At the vdW-DF2 level, β-pyrochlore RbOs2O6 shows an energy of formation of -1.5 eV/atom.

When H3 K1 O6 Se2 (Pbcn) is measured, the formation enthalpy is -1329.1 kJ/mol (polycrystal, 298.15 K, solution calorimetry). At the optB86b-vdW level, H3 K1 O6 Se2 (space group Pbcn) shows an energy of formation of -1.1 eV/atom.

As measured, YH2 (Fm-3m) has a formation enthalpy of -226 kJ/mol (from hydrogen-saturated metal and H2 gas, van't Hoff plot). According to revTPSS, delta-YH2 has an energy of formation of -0.8 eV/atom.

As measured, ZrNi (Cmcm) has a formation enthalpy of -101 kJ/mol (298 K, direct synthesis calorimetry). At the r²SCAN+D4 level, B33 ZrNi (space group Cmcm) shows an energy of formation of -0.4 eV/atom.

As measured, K2 O5 Si2 (Cc) has a formation enthalpy of -2508.7 kJ/mol, or -2.889 eV/atom (monoclinic, 298 K). According to LAK, K2 O5 Si2 (space group Cc) has an energy of formation of -2.7 eV/atom.

According to r²SCAN, cristobalite-like BPO4 has an energy of formation of -2.5 eV/atom.

Experimentally, CsI (Pm-3m) has a formation enthalpy of -337 kJ/mol (298 K). At the r²SCAN, corrected for spin-orbit coupling level, CsCl-type CsI (space group Pm-3m) shows an energy of formation of -1.8 eV/atom.

At the PBE0 level, Ir1 Sn1 Zr1 (space group P-62c) shows an energy of formation of -1.0 eV/atom.

At the GGA-PBEsol level, schafarzikite (FeSb2O4) shows an energy of formation of -1.2 eV/atom.

In experiments on Y3Fe5O12 (Ia-3d), the formation enthalpy is -4980 kJ/mol (cubic garnet, powder, 298 K, oxide melt drop solution calorimetry). At the GGA-PBE level, Y3Fe5O12 (space group Ia-3d) shows an energy of formation of -2.2 eV/atom.

According to GGA-PBEsol, cubic perovskite CsCaCl3 (space group Pm-3m) has an energy of formation of -2.3 eV/atom.

At the HSE level, Li2 Mo1 O6 Te1 (space group P21/c) shows an energy of formation of -1.8 eV/atom.

At the PET-OMATPES (a learned potential that was trained on r²SCAN), at its own relaxed structure and not DFT's level, AuCd-type MoPt shows an energy of formation of -0.3 eV/atom.

In the lab, KHF2 (I4/mcm) shows a formation enthalpy of -931.23 kJ/mol (α, single crystal, 298.15 K, decomposition calorimetry). At the BLYP level, alpha-KHF2 shows an energy of formation of -2.3 eV/atom.

Experimentally, N4 Th3 (R-3m) has a formation enthalpy of -1298 kJ/mol (298 K). According to r²SCAN+rVV10, corrected for spin-orbit coupling, N4 Th3 (space group R-3m) has an energy of formation of -1.9 eV/atom.

At the LDA level, orthorhombic CuGeO3 (space group Pmma) shows an energy of formation of -1.4 eV/atom.